Simulation summary

Task: estimate the PBE+D3 result for the neutral V_Te defect in ZnTe (space group #119) (biaxial ε∥ = +1.5% on (001), 32 atoms/cell).
Answer: calculated widest DOS gap near the Fermi level EF 1.528 eV and calculated energy of the lowest unoccupied state relative to the highest occupied state 1.528 eV
When undoped ZnTe (F-43m) is measured, the band gap is 2.26 eV (bulk).

Q: What does vdW-DF-C09 give for Ag3CuI4 (space group P-43m)?
A: The calculated widest DOS gap near the Fermi level EF is 1.225 eV and the calculated energy of the lowest unoccupied state relative to the highest occupied state is 1.225 eV.

Task: estimate the PBEsol+D3 result for Mg₂HgS₂Se (space group #156).
Answer: calculated widest DOS gap near the Fermi level EF 0.686 eV and calculated energy of the lowest unoccupied state relative to the highest occupied state 0.686 eV

Q: What does RPBE give for the S_I defect (8-fold site) in Li₄PbSe₂I₂ (space group #123) (25% S doping)?
A: The calculated widest DOS gap near the Fermi level EF is 0.833 eV and the calculated energy of the lowest unoccupied state relative to the highest occupied state is 0.000 eV.

Q: What does DFT (PBE) give for Ga substituting for Si (site 5 of 13) in GeSi13 (space group R3m) (2.56% Ga) (remark: doubtful)?
A: The calculated widest DOS gap near the Fermi level EF is 0.252 eV.

Q: What does revPBE+D3(BJ) give for the neutral V_Ga defect (site 3 of 3) in ordered Ga₁.₅Al₀.₅O₃ (space group #8) (simulation box of 30 atoms)?
A: The calculated widest DOS gap near the Fermi level EF is 2.534 eV and the calculated energy of the lowest unoccupied state relative to the highest occupied state is 0.037 eV.
In experiments on Ga1.5Al0.5O3 (alloy, monoclinic beta, C2/m), the band gap is 5.15 eV (film, XPS energy loss onset).

Task: estimate the DFT (PBEsol) result for the neutral V_O defect (site 2 of 16) in Ba₃SrMo₄O₁₆ (space group #1) (simulation box of 24 atoms).
Answer: calculated widest DOS gap near the Fermi level EF 2.590 eV and calculated energy of the lowest unoccupied state relative to the highest occupied state 1.203 eV

Q: What does PW91 give for the Ga_Ge defect (site 1 of 3) in GeSi₂ (space group #8) (25% Ga doping)?
A: The calculated widest DOS gap near the Fermi level EF is 0.272 eV and the calculated energy of the lowest unoccupied state relative to the highest occupied state is 0.000 eV.

Q: What does r2SCAN meta-GGA give for the O_N defect (site 5 of 8) in ordered Si₀.₅Ge₂.₅N₄ (space group #6) (12.5% O doping)?
A: The calculated widest DOS gap near the Fermi level EF is 1.664 eV and the calculated energy of the lowest unoccupied state relative to the highest occupied state is 0.000 eV.

Q: What does DFT-LDA give for a neutral Sr-on-La antisite in SrLaGaO4 (space group I4mm) (35-atom cell)?
A: The calculated widest DOS gap near the Fermi level EF is 3.557 eV and the calculated energy of the lowest unoccupied state relative to the highest occupied state is 0.000 eV.

Q: What does HSE06 hybrid DFT give for CsK3Cl4 (space group Pm-3m)?
A: The calculated widest DOS gap near the Fermi level EF is 5.822 eV and the calculated energy of the lowest unoccupied state relative to the highest occupied state is 5.822 eV.

Q: What does DFT (PBE) give for Al substituting for Si in willemite-II Si3N4 (space group I-43d) (1 in 12)?
A: The calculated widest DOS gap near the Fermi level EF is 3.983 eV and the calculated energy of the lowest unoccupied state relative to the highest occupied state is 0.000 eV.
Measurements on undoped Si3N4 (amorphous) find a band gap of 5.0 eV (298 K).

Task: estimate the HSE06@PBE result for In substituting for Al in delafossite AgAlO2 (space group R-3m) (1 in 7).
Answer: calculated widest DOS gap near the Fermi level EF 2.570 eV and calculated energy of the lowest unoccupied state relative to the highest occupied state 2.570 eV
When undoped AgAlO2 (3-layer polytype, R-3m) is measured, the band gap is 3.2 eV (powder, diffuse reflectance).

Task: estimate the DFT (PBEsol) result for Li₂CuW₂O₈ (space group #2).
Answer: calculated widest DOS gap near the Fermi level EF 1.677 eV and calculated energy of the lowest unoccupied state relative to the highest occupied state 0.334 eV

Task: estimate the HSE06@PBE result for a neutral P-on-Al antisite (next to 3 As and 1 P) in Al2PAs (space group R3m) (28-atom cell).
Answer: calculated widest DOS gap near the Fermi level EF 1.442 eV and calculated energy of the lowest unoccupied state relative to the highest occupied state 0.424 eV

Task: estimate the PBE+D2 result for the Cd_Li defect in orthorhombic β-LiAlO₂ (1-in-8 replacement).
Answer: calculated widest DOS gap near the Fermi level EF 3.556 eV and calculated energy of the lowest unoccupied state relative to the highest occupied state 0.000 eV